Re2AgAl in P4/mmm | GGA-PBEsol | formation energy per atom 0.5 eV per atom
Hf2MoN3 in Immm | DFT-LDA | formation energy per atom -1.6 eV per atom
SnCSiO6 in P2, monoclinic | GGA-PBE | formation energy per atom -1.6 eV per atom
ScInO3 in I4/mcm, tetragonal | MACE-MPA-0+D3(BJ) (machine-learned potential) | formation energy per atom -2.2 eV per atom
In2GaSb3 in C222_1, orthorhombic | PBE+D3 | formation energy per atom -0.1 eV per atom
CsCl-type IrGa in Pm-3m | DFT-LDA (remark: doubtful: it includes the strain energy of another functional's geometry) | formation energy per atom -0.4 eV per atom [measured: formation enthalpy = -86.6 kJ/mol, or -0.4488 eV/atom (298 K, direct synthesis calorimetry)]
La3Pd5Ni2As4 in C2/m, monoclinic | GGA-PBE | formation energy per atom -0.9 eV per atom
Mo3Ag in Pm-3n, cubic | DFT-LDA | formation energy per atom 0.3 eV per atom
rock-salt germanium carbide | rev-vdW-DF2 | formation energy per atom 1.2 eV per atom
Li2InGaO4 in P2/m, monoclinic | GGA-PBE | formation energy per atom -1.8 eV per atom
In3GaN4 in Pm, monoclinic | MACE-MPA-0+D3(BJ) (machine-learned potential) | formation energy per atom -0.2 eV per atom
NaLiSe2 in P3m1, trigonal, P3m1 order with 25% unlike pairs | PET-OMat-S (machine-learned potential) | formation energy per atom -0.8 eV per atom